| formula | space group | theory | result | experiment |
|---|---|---|---|---|
| monoclinic TiKCl3 | C2/m | r2SCAN+U | average volume per atom 26.4 A^3/atom | - |
| Ag2Te | P21/m | PBE | ΔHf 0.03 eV/atom | Ag2Te (P21/c): formation enthalpy = -37.2 kJ/mol (298 K) |
| rhombohedral RuFeCaBaO6 | R3 | r2SCAN | crystallographic density Dx 5.85 g/cm^3; signed distance to the hull of all other phases (positive above) 49 meV per atom; atomisation energy per atom 5.38 eV/atom | - |
| OsO2 | Pnma | r2SCAN | ΔHf -0.93 eV/atom | OsO2 (P42/mnm): formation enthalpy = -295.8 kJ/mol (298.15 K, solid-electrolyte emf with DSC heat capacity) |
| Na3As-type trilithium phosphide | - | diffusion Monte Carlo on cohesion (with LDA's fixed nodes) | diffusion Monte Carlo cohesive energy 2.84 eV/atom | - |
| MnReO4 | P-1 | r2SCAN | ΔHf -1.84 eV/atom | - |
| cubic copper(I) tetrathiophosphate | P-43m | HSEsol | computed energy gap 0.91 eV | - |
| monoclinic BFO | Cc | r2SCAN+U | ΔHf -1.53 eV/atom | - |
| orthorhombic ScB3C | Pbam | r2SCAN | average volume per atom 9.8 A^3/atom | - |
| cubic Os2BaO6 | Fm-3m | r2SCAN | total magnetic moment per atom 0.00 μ_B/atom | - |
| trigonal AcLaCl6 | P-3 | r2SCAN+rVV10 | total magnetic moment per atom 0.00 μ_B/atom | - |
| TiF2 | P42/mnm | r2SCAN+U | crystallographic density Dx 3.56 g/cm^3; signed distance to the hull of all other phases (positive above) 82 meV per atom | TiF2 (phase not stated): density = 3.79 g/cm³ (powder, 298 K) |
| tetragonal AlZn2LiSe4 | I-42m | HSE06 | computed smallest direct gap 3.16 eV | - |
| orthorhombic LuSBr | Pmmn | PBE | ΔHf -1.97 eV/atom | - |
| Ce3Mn2N6 | I4/mmm | r2SCAN | total magnetic moment per atom 0.00 μ_B/atom | - |
| α-Zr2N2S | - | PBE | computed energy gap 0.60 eV | Zr2N2S (P63/mmc): optical gap = 2.9 eV (film, nanostructure, 99 nm, ellipsometry) |